Task: estimate the r2SCAN meta-GGA result for Sc3P2Se in Immm (on the lattice of Sc3As2Se).
Answer: lowest optical phonon frequency at Γ (imaginary shown as negative) 128.6 cm^-1

Q: What does HSE06 hybrid DFT give for Hf2Ge in I4/mcm, no. 140 ((001)-plane biaxial strain: -3%, cell clamped out of plane)?
A: The lowest optical phonon frequency at Γ (imaginary shown as negative) is 96.51 cm^-1.

Q: What does optB88-vdW give for InKO2 in R-3m, no. 166?
A: The lowest optical phonon frequency at Γ (imaginary shown as negative) is 115.3 cm^-1.

Task: estimate the DFT (PBEsol) result for marcasite-type FeSe2 in Pnnm.
Answer: lowest optical phonon frequency at Γ (imaginary shown as negative) 149.4 cm^-1, orientation-averaged phonon thermal conductivity at 300 K 29.91 W/(m K) and orientation-averaged phonon thermal conductivity at 300 K for isotopically pure material 35.53 W/(m K)
Experimentally, FeSe2 (Pnnm) has a thermal conductivity of 7.96 W/(m K) (polycrystal, 99.7% dense, 300 K, less the electrons' part, laser flash).

Q: What does DFT (PBEsol) give for ZnBeSeTe in P3m1, no. 156 (under 0.5 GPa) (remark: doubtful: the differences between the cells may be largely numerical noise or rounding)?
A: The lowest optical phonon frequency at Γ (imaginary shown as negative) is 59.37 cm^-1.

Task: estimate the PET-OMAD-S (machine-learned potential) result for Sc6Sn2SiTe3 in C2/m.
Answer: lowest optical phonon frequency at Γ (imaginary shown as negative) 65.76 cm^-1

Task: estimate the DFT (PBEsol) result for MoGeO2 in C2/m, no. 12 (-3% biaxial strain parallel to (010)).
Answer: lowest optical phonon frequency at Γ (imaginary shown as negative) 61.45 cm^-1

Q: What does DFT (PBEsol) give for Mg2PN3 in Cmc21 (+2% biaxial strain in the (100) plane, other dimensions held)?
A: The lowest optical phonon frequency at Γ (imaginary shown as negative) is 221.5 cm^-1, the ε∞ (isotropic average) is 4.355 and the static refractive index n(0) averaged over directions is 2.087.

Q: What does rVV10 give for HfSe3 in P21/m (-1.5% uniaxial strain along [010])?
A: The lowest optical phonon frequency at Γ (imaginary shown as negative) is 43.81 cm^-1.

Q: What does PET-MAD-S 1.6 (machine-learned potential) give for Ca6Se3O2 in C2/m, no. 12 (-1% biaxial strain parallel to (001))?
A: The lowest optical phonon frequency at Γ (imaginary shown as negative) is 52.26 cm^-1.

Q: What does DFT (PBEsol) give for Nb3Ru4Ag in I4/mmm?
A: The lowest optical phonon frequency at Γ (imaginary shown as negative) is 87.65 cm^-1, the basal-plane ρe-ph at 300 K is 41.99 μΩ-cm, the ρc (phonon-limited, 300 K) is 43.24 μΩ-cm, the dimensionless electron–phonon coupling λel-ph is 0.561 and the electron MFP at 300 K is 17.65 nm.

Task: estimate the r2SCAN meta-GGA result for C15 Cr2Nb in Fd-3m, no. 227 (ε_[110] = +2.4%, uniaxial).
Answer: lowest optical phonon frequency at Γ (imaginary shown as negative) 189.2 cm^-1